{"formula": "Au2Nb", "sg": "I4/mmm, #139", "xc": "r2SCAN meta-GGA", "mean atomic volume [Å^3/atom]": 17.5, "experimental value": "Au2Nb (P6/mmm): volume 16.69 Å³/atom (diffraction)"}
{"formula": "CdTe", "sg": "P4_2/mnm, #136", "xc": "r2SCAN meta-GGA", "mean atomic volume [Å^3/atom]": 37.1, "experimental value": "CdTe (F-43m): volume 34.01 Å³/atom (diffraction)"}
{"formula": "Rb3TaSeTe3", "sg": "R3m", "xc": "DFT-LDA", "mean atomic volume [Å^3/atom]": 37.2}
{"formula": "CuMg2GaS4", "sg": "I-4", "xc": "HSE06 hybrid DFT", "mean atomic volume [Å^3/atom]": 20.8}
{"formula": "CuGaIrPd", "sg": "F-43m, #216", "xc": "r2SCAN meta-GGA", "mean atomic volume [Å^3/atom]": 13.5}
{"formula": "delafossite ScCuO2", "sg": "R-3m", "xc": "DFT (PBEsol)", "mean atomic volume [Å^3/atom]": 12.5, "experimental value": "volume 12.75 Å³/atom (diffraction)"}
{"formula": "Cd2Ni3Si", "sg": "R-3m, #166", "xc": "HSE06 hybrid DFT", "mean atomic volume [Å^3/atom]": 13.6}
{"formula": "Ce2N2S", "sg": "P-3m1", "xc": "r2SCAN meta-GGA", "mean atomic volume [Å^3/atom]": 17.8}
{"formula": "ordered GaP0.5As0.5", "sg": "P3m1, #156", "case": "(0001) plane strained biaxially by -1%", "xc": "vdW-DF2", "mean atomic volume [Å^3/atom]": 24.1}
{"formula": "IrNiSn4", "sg": "P4/mmm", "xc": "HISS", "mean atomic volume [Å^3/atom]": 20.1}
{"formula": "ordered PbZnS0.5TeSe0.5", "sg": "Pm, #6", "xc": "DFT-LDA", "mean atomic volume [Å^3/atom]": 27.3}
{"formula": "TiNbGaC", "sg": "P63mc", "xc": "SG4", "mean atomic volume [Å^3/atom]": 13.7}